* tenorite (CuO): PET-OMat, harmonic, on a structure that the potential relaxed and DFT didn't (remark: without LO-TO splitting) highest zone-center phonon 518 cm⁻¹; vs measured: highest zone-centre phonon = 633.5 cm⁻¹ (monoclinic tenorite, powder, in situ Raman)
* 2H-SnS₂: DFT (LDA) (remark: without LO-TO splitting) highest zone-center phonon 336 cm⁻¹; vs measured: highest zone-centre phonon = 339 cm⁻¹ (single crystal, room-temperature far-infrared reflectivity)